Calculated properties

two-layer pseudowollastonite (CaSiO3) (C2/c) (-1% biaxial strain in the (001) plane) was studied in evGW0@r2SCAN, where its theoretical smallest valence-to-conduction band gap at the same k-point equals 7.654 eV.
orthorhombic Al₂PSb (Pmc2₁, no. 26) (+1% biaxial strain in the (001) plane, other dimensions held) was studied in PBE0, where its theoretical smallest valence-to-conduction band gap at the same k-point equals 2.094 eV.
sphalerite-type CdTe (-0.8% uniaxial strain along [110]) was studied in HSE06, where its theoretical smallest valence-to-conduction band gap at the same k-point equals 1.481 eV, its energy relative to the unstrained structure equals 0.297 meV atom⁻¹ and its uniaxial stress (tension positive) equals -0.335 GPa. Experimentally, unstrained CdTe (sphalerite, F-43m) has a band gap of 1.5 eV (at Γ).
Within r2SCAN0, monoclinic Sn₂Pb₂Se₂TeS (Cm, no. 8) (+0.8% uniaxial strain along [010]) is found to have a theoretical smallest valence-to-conduction band gap at the same k-point of 1.460 eV, an energy relative to the unstrained structure of 0.317 meV atom⁻¹ and a uniaxial stress (tension positive) of 0.397 GPa.
Within HISS, gamma-Si₃N₄ (+1.8% shear strain between [001] and [110]) is found to have a theoretical smallest valence-to-conduction band gap at the same k-point of 5.355 eV. In the lab, unstrained Si3N4 (c (cubic), Fd-3m) shows a band gap of 4.8 eV.
Rb2YScSe4 (P2/m) (+2.4% uniaxial strain along [001]) was studied in GW (G0W0 from PBEsol), where its theoretical smallest valence-to-conduction band gap at the same k-point equals 2.987 eV.
Within DD-r2SCANH, monoclinic LiNaH₄O₂BrI (Pm, no. 6) (at 2 GPa) is found to have a theoretical smallest valence-to-conduction band gap at the same k-point of 6.741 eV.
Within HSE06, orthorhombic Ga₅As₂Sb₃ (Imm2, no. 44) (on the lattice of Al5As2Sb3) is found to have a theoretical smallest valence-to-conduction band gap at the same k-point of 0.510 eV.
orthorhombic PtMg₂O₄ (Cmmm, no. 65) was studied in HSE06, where its theoretical smallest valence-to-conduction band gap at the same k-point equals 3.772 eV.
Within HSE06, CaBeAsH (P3m1) (on the lattice of SrBeAsH) is found to have a theoretical smallest valence-to-conduction band gap at the same k-point of 3.124 eV.
tetragonal AgLi₃Cl₄ (I-42m, no. 121) was studied in PBEsol+D3, where its theoretical smallest valence-to-conduction band gap at the same k-point equals 3.840 eV.
orthorhombic AlOCl (Pmmn, no. 59) was studied in HSE06+D3(BJ), where its theoretical smallest valence-to-conduction band gap at the same k-point equals 7.774 eV.
Within B3PW91, monoclinic PbCd₂MgSSe₃ (Pm, no. 6) is found to have a theoretical smallest valence-to-conduction band gap at the same k-point of 2.571 eV.
Within DD-RSH-CAM, InGaAlP3 (P3m1) (+1.5% biaxial strain in the (0001) plane, other dimensions held) is found to have a theoretical smallest valence-to-conduction band gap at the same k-point of 1.804 eV.
CsK2Br3 (Immm) (at 4 GPa) was studied in PBEsol, where its theoretical smallest valence-to-conduction band gap at the same k-point equals 4.632 eV.
trigonal Sn₂ZrS₅Se (P3m1, no. 156) (+0.8% biaxial strain in the (0001) plane) was studied in r2SCAN+D3(BJ), where its theoretical smallest valence-to-conduction band gap at the same k-point equals 1.567 eV.
Within HSE06, orthorhombic CuScSrTe₃ (Cmcm, no. 63) (on the lattice of BaScCuTe3) is found to have a theoretical smallest valence-to-conduction band gap at the same k-point of 1.268 eV.
zincblende GaSb (-3% biaxial strain in the (110) plane) was studied in HSE06, where its theoretical smallest valence-to-conduction band gap at the same k-point equals 0.926 eV, its energy relative to the unstrained structure equals 20.36 meV atom⁻¹ and its mean biaxial stress (tension positive) equals -3.863 GPa. Measurements on unstrained GaSb (F-43m) find a band gap of 0.68 eV (300 K).
Within HSE06, Ga3AlN4 (R3m) (+0.8% uniaxial strain along [11-20]) is found to have a theoretical smallest valence-to-conduction band gap at the same k-point of 3.395 eV, an energy relative to the unstrained structure of 0.674 meV atom⁻¹ and a uniaxial stress (tension positive) of 2.419 GPa. As measured, Ga3AlN4 (alloy, P63mc) has a band gap of 3.95 eV (film, 106 nm, 300 K, spectroscopic ellipsometry).
Within evGW0@r2SCAN, rhombohedral Li₃PS₃ (R3m, no. 160) is found to have a theoretical smallest valence-to-conduction band gap at the same k-point of 4.668 eV.
Within LDA, trigonal AlGa₄InN₆ (P3m1, no. 156) is found to have a theoretical smallest valence-to-conduction band gap at the same k-point of 1.129 eV.
orthorhombic SnSr₂O₄ (Pbam, no. 55) (on the lattice of Ca2SnO4) was studied in DD-RSH-CAM, where its theoretical smallest valence-to-conduction band gap at the same k-point equals 6.415 eV. Experiment gives unstrained SnSr2O4 (Cmce) an optical gap of 4.6 eV (roughly, at an unstated temperature, by optical absorption).
Zn2SnS2Se (P3m1) was studied in r2SCAN, where its theoretical smallest valence-to-conduction band gap at the same k-point equals 1.751 eV.
Within TPSS, trigonal Ta₂RbNaS₄ (P-3m1, no. 164) is found to have a theoretical smallest valence-to-conduction band gap at the same k-point of 1.306 eV.
Within HSE06, AcKSe2 (R-3m) (-1% biaxial strain in the (0001) plane) is found to have a theoretical smallest valence-to-conduction band gap at the same k-point of 3.532 eV.
tetragonal ScAgGeO₄ (I-4, no. 82) was studied in HSE06, where its theoretical smallest valence-to-conduction band gap at the same k-point equals 4.035 eV.
BeZn4S5 (I-4m2) was studied in TASK, where its theoretical smallest valence-to-conduction band gap at the same k-point equals 4.236 eV.
Within HSE06, GaAl3AsSb3 (R3m) (+1.5% uniaxial strain along [1-100]) is found to have a theoretical smallest valence-to-conduction band gap at the same k-point of 0.763 eV.
tetragonal Zn₅SSe₄ (I-4m2, no. 119) was studied in HSE06, where its theoretical smallest valence-to-conduction band gap at the same k-point equals 2.566 eV. As measured, ZnS0.2Se0.8 (P63mc) has a band gap of 2.84 eV (nanostructure, UV-vis absorption edge).
Within r2SCAN, ScAlN2 (R3m) (-2% biaxial strain in the (11-20) plane) is found to have a theoretical smallest valence-to-conduction band gap at the same k-point of 3.525 eV.
rhombohedral ScLaO₃ (R3c, no. 161) (on the lattice of YScO3) was studied in evGW0@PBEsol, where its theoretical smallest valence-to-conduction band gap at the same k-point equals 7.213 eV. As measured, unstrained ScLaO3 (Pnma) has a band gap of 6.0 eV (onset of optical conductivity).
Within HSE06, cubic LiNaO (F-43m, no. 216) is found to have a theoretical smallest valence-to-conduction band gap at the same k-point of 4.642 eV.